Calculated properties

DFT (LDA) run on PdPt5Se12 (No. 12) finished: DOS within ~0.4 eV of E_F = 0.261 states/eV per atom
DFT-r2SCAN run on Pb3Cd2Se5 (R-3m), -1% uniaxial strain along [11-20] finished: calculated electronic band gap = 0.6 eV
DFT-PBEsol run on In2NSb (P3m1) finished: volume per atom = 22 Å³ per atom
DFT (LDA) run on CdAs2 (I4122), +2% biaxial strain in the (110) plane, other dimensions held finished: total energy per atom referenced to zero strain = 7.434 meV/atom, mean biaxial stress (tension positive) = 2.412 GPa
DFT-PBEsol run on Cu4Cd2Ge2SeSTe6 (Cm), +1.5% biaxial strain in the (001) plane finished: longest Se–X distance (X = first-shell neighbor) = 2.659 Å, strain component in the direction normal to (001) = -1.303 %
DFT-PBEsol run on Mo2Ta2CN3 (No. 156), -0.5% strain applied along the [0001] axis finished: DOS within ~0.2 eV of E_F = 0.311 states/eV per atom, total energy per atom referenced to zero strain = 0.618 meV/atom, uniaxial stress (tension positive) = -3.647 GPa
EAM (force field) run on W (No. 223) finished: volume per atom = 17 Å³ per atom; vs expt.: volume 16.42 Å³/atom (diffraction)
rVV10 run on AtIBr2 (Cmc21), at 4 GPa finished: lattice parameter along the a axis = 6.717 Å, b = 8.892 Å, c-axis lattice parameter = 8.816 Å, ρ = 6.265 g/cm3, mean NN distance = 2.845 Å, shortest bond length from At to its first coordination sphere = 2.732 Å